crystal & symmetry & method & remark & result & measured \\
\hline
lanthanum zirconium sulfide La$_{2}$ZrS$_{5}$ & Pnma & r²SCAN+D4 & - & a-axis length 11.534 Å; b-axis length 8.216 Å; c 7.413 Å & a = 11.478, b = 8.201, c = 7.38 Å (100 K, diffraction, on the paper's own axes) \\
CrC$_{6}$O$_{6}$ (hexacarbonylchromium) & Pnma & r²SCANh & - & a-axis length 11.631 Å; b-axis length 11.028 Å; c 6.288 Å & a = 11.474, b = 10.894, c = 6.189 Å (11 K, diffraction, on the paper's own axes) \\
Cs$_{2}$ZnGe$_{3}$Se$_{8}$ & P2$_{1}$2$_{1}$2$_{1}$ & DFT (PBEsol) & - & a-axis length 7.540 Å; b-axis length 12.567 Å; c 17.635 Å & a = 7.576, b = 12.619, c = 17.654 Å (293 K, diffraction, on the paper's own axes) \\
scheelite-type PbWO4 & I41/a & RPBE & - & a-axis length 5.610 Å; c 12.572 Å & a = 5.445, c = 12.05 Å (diffraction) \\
KV2O4(IO3)3 & Ima2 & vdW-DF-cx & - & a-axis length 13.809 Å; b-axis length 10.158 Å; c 7.843 Å & a = 14.136, b = 10.201, c = 8.064 Å (293 K, diffraction, on the paper's own axes) \\
hexagonal Mn$_{5}$Si$_{3}$ & - & B3LYP & - & a-axis length 7.115 Å; c 4.970 Å & a = 6.912, c = 4.812 Å \\
MoBr$_{3}$ (molybdenum tribromide) & Pmmn & revTPSS & it relaxed far from the starting structure & a-axis length 6.077 Å; b-axis length 14.300 Å; c 8.346 Å & a = 6.06, b = 11.423, c = 6.595 Å (diffraction, on the paper's own axes) \\
brannerite-type magnesium metavanadate & - & SCAN & - & a-axis length 9.272 Å; b-axis length 3.442 Å; c 6.717 Å; lattice parameter β 112.28 deg & a = 9.279, b = 3.502, c = 6.731 Å (powder, X-ray diffraction, on the paper's own axes) \\